chromium zirconium niobium nitride CrZr₄NbN₆ (space group P3̄m1, trigonal), lattice parameters set to CrTi₄NbN₆ values; HSEsol; maximum site-projected spin moment: 2.324 μB
lithium lanthanum vanadium oxide LiLaV₃O₈ (space group P3, trigonal); PBE+U; maximum site-projected spin moment: 1.030 μB
lithium vanadium hydride LiVH₄ (space group I4₁md, tetragonal); r²SCAN (remark: not the ground state); maximum site-projected spin moment: 1.827 μB
CrFeCl₃Br₃ (space group R3, rhombohedral); LDA; maximum site-projected spin moment: 3.641 μB
barium manganese antimonide BaMn₂Sb₂ (space group I4/mmm, tetragonal); LDA; maximum site-projected spin moment: 3.365 μB; vs experiment: ordered moment 3.83 μB (for Mn, at 6 K, by neutron diffraction, on a single crystal)
GdAgCu₅ intermetallic (space group R3̄m, rhombohedral); PBE+U; maximum site-projected spin moment: 6.940 μB
NiMn (space group P4/mmm); r2SCAN+rVV10; maximum site-projected spin moment: 3.576 μB
tungsten molybdenum rhenium sulfide WMo₂ReS₈ (space group P3m1, trigonal), biaxially strained by +2.4% in the (0001) plane; PBE+D3(BJ); maximum site-projected spin moment: 0.431 μB; ΔE vs. the undeformed cell: 11.28 meV/atom; mean in-plane normal stress in the tension-positive convention: 4.729 GPa
LaGdO2S (space group P3m1); LDA; maximum site-projected spin moment: 6.879 μB
Y₂FeSbO₇ (space group Imma, orthorhombic); r²SCAN; maximum site-projected spin moment: 4.130 μB
VNbAs₂Cl₂ (space group P2/m, monoclinic), biaxially strained by +3% in the (010) plane; r²SCAN; maximum site-projected spin moment: 1.952 μB
NaCrSnO4 (space group Imma); r²SCAN; maximum site-projected spin moment: 2.930 μB